Simulation summary

| crystal | space group | system | experiment | theory | remark | result |
|---|---|---|---|---|---|---|
| Ga2NiZr6 | P-62m | - | - | WC | - | volume 19.4 Å³ per atom |
| ZnFeY2C | P4/mmm | +2.4% uniaxial strain along [110] | - | PET-OMat-S (machine-learned potential) | - | volume 18.2 Å³ per atom |
| Ga2In2PSbAs2 | Pm | - | - | hybrid DFT (HSE06) | - | volume 26.4 Å³ per atom |
| Zn4SrS5 | C2/m | - | - | HSE12s | - | computed smallest direct gap 2.303 eV |
| CuTiSi2 | P4/nmm | - | - | hybrid DFT (HSE06) | - | volume 13.6 Å³ per atom |
| Zr2LiAu | P4/mmm | - | - | PET-MAD-S 1.6 (machine-learned potential) | doubtful: it relaxed to a cell whose proportions differ from the given one's by over 8% | energy of formation -0.25 eV per atom |
| TaGaBa2O6 | Fm-3m | - | - | r2SCAN+rVV10 | - | volume 13.0 Å³ per atom |
| InCoMn2 | F-43m | -1% biaxial strain in the (111) plane | unstrained InCoMn2 (F-43m): saturation moment per atom 0.475 μB (polycrystal, 5 K, SQUID) | DFT (LDA) | not the ground state | net moment 1.92 μB per atom |